formula & space group & lab value & method & result \\
\hline
Mg₆ScLa & P4/mmm, tetragonal & - & r2SCAN & size of the Sc NMR quadrupolar coupling C_Q 13.3 MHz; highest Sc NQR frequency 2.85 MHz \\
GaCoMg & I4mm, tetragonal & - & r2SCAN & V/N 14.5 Å^3/atom \\
ordered SrMg₀.₅Zn₁.₅Ge₂ & P4̄m2, tetragonal & - & r2SCAN & single-crystal elastic constant C11 103 GPa; single-crystal elastic constant C12 46.1 GPa; single-crystal elastic constant C13 31.7 GPa; single-crystal elastic constant C33 127 GPa; single-crystal elastic constant C44 45.1 GPa; single-crystal elastic constant C66 35.5 GPa \\
NiZnBi₂O₆ & P2₁/c, monoclinic & - & r2SCAN+U & Fermi-level density of states 0.079 per eV per atom \\
Mn3Sb(PO4)4 & Cm & - & HSE06 & computed lowest direct bandgap 0.22 eV \\
Ba2Au2Bi & Immm & - & r2SCAN+rVV10 & Fermi-level DOS projected onto Ba 5d orbitals (per eV per Ba atom) 0.40; Fermi-level DOS projected onto Au 5d orbitals (per eV per Au atom) 0.040; Fermi-level DOS projected onto Bi 6s orbitals (per eV per Bi atom) 0.043; Fermi-level DOS projected onto Bi 6p orbitals (per eV per Bi atom) 0.31 \\
AuNi₂FeN & P4/mmm, tetragonal & - & r2SCAN & unscreened intraband plasma energy 3.18 eV; minimum principal-axis bare plasma energy ħω_p,min 2.55 eV; position of the lowest plasmon resonance 14.87 eV; solar absorptance α_s (opaque) 47 %; visible light transmission (VLT) through a 10 nm film 30 %; hyperbolic window width 0.00 eV \\
InHg₂KBr₈ & P1̄, triclinic & - & r2SCAN+rVV10 & K 3p electron count per atom (filled states) 6.0; DOS-weighted average of E − E_VBM over occupied K 3p states -11.89 eV; Hg 5d electron count per atom (filled states) 10; DOS-weighted average of E − E_VBM over occupied Hg 5d states -5.65 eV; In 5s electron count per atom (filled states) 0.9; DOS-weighted average of E − E_VBM over occupied In 5s states -5.66 eV \\
LaHfRh2 & Cmcm & - & r2SCAN & Fermi-level density of states 0.58 per eV per atom \\
ScNaRb₂At₆ & Fm3̄m, cubic & - & r2SCAN+rVV10 & computed band gap E_g 2.16 eV \\
PtRhLa₂ & P2₁/m, monoclinic & - & r2SCAN & shortest La–Rh distance 2.95 Å; shortest Rh–Pt distance 2.98 Å \\
Cu2AlCrO4 & P-3m1 & Cu2AlCrO4 (alloy, R-3m): smallest direct gap = 3.17 eV (film, transmittance) & HSE06 & computed lowest direct bandgap 3.62 eV \\
Al₂Sc₄Y & R3̄m, rhombohedral & - & r2SCAN & average Bader charge of Y 1.29 e; average Bader charge of Sc 0.78 e; average Bader charge of Al -2.21 e \\
ordered AuIn₀.₅Ga₀.₅Se₂ & I4̄, tetragonal & - & r2SCAN+rVV10 & Fermi-level density of states 0.007 per eV per atom \\
ThAuTlTe₃ & Cmcm, orthorhombic & - & r2SCAN+rVV10 & E(VB) − E(VB−1) 0.13 eV \\
BaAuF6 & P-1 & - & r2SCAN & ∂E_g/∂p 2.6 meV/GPa; computed dE_g/d ln V -0.10 eV; computed V(∂E_g^dir/∂V) 0.04 eV; logarithmic derivative of the magnetic moment with respect to volume -0.04; bulk modulus B 40.2 GPa \\
BaPoO₃ & P2₁/m, monoclinic & - & r2SCAN & zz component of the Ba electric-field-gradient tensor in its principal axis system 7.53 ×10²¹ V/m²; Ba quadrupolar asymmetry parameter η_Q 0.63; size of the Ba NMR quadrupolar coupling C_Q 43.0 MHz; highest Ba NQR frequency 22.9 MHz; zz component of the Po electric-field-gradient tensor in its principal axis system -63.8 ×10²¹ V/m²; Po quadrupolar asymmetry parameter η_Q 0.50 \\
MoTaFeO₆ & P4₂nm, tetragonal & - & r2SCAN+U & largest spin magnetic moment in an atom-centered sphere 3.39 μ_B; min E(other magnetic orders) − min E(altermagnetic orders) -12 meV per magnetic atom \\
C₆H₂Br₂ClF & P2₁/c, monoclinic & - & r2SCAN+rVV10 & E(VB) − E(VB−1) 0.00 eV \\
Nb₃U₂Ge₄ & Pnma, orthorhombic & - & r2SCAN & N(E_F) with SOC 0.67 per eV per atom \\
Al₇Ba₂Si & P4̄m2, tetragonal & - & r2SCAN & CIELAB lightness L* 82; CIELAB a* (+ red, − green) -1; b* -2; C* (CIELAB color) 3 \\
SnNi₇ & Fm3̄m, cubic & - & r2SCAN & R at λ = 450 nm 61 %; R at λ = 550 nm 63 %; R at λ = 633 nm 62 %; R at λ = 650 nm 63 % \\
Ga₂IrRhSr & P4/nmm, tetragonal & - & r2SCAN & N(E_F) with SOC 0.37 per eV per atom \\
V9Ga2Sn & Pmmm & - & r2SCAN & average Bader charge of V 0.40 e; average Bader charge of Ga -1.15 e; average Bader charge of Sn -1.29 e \\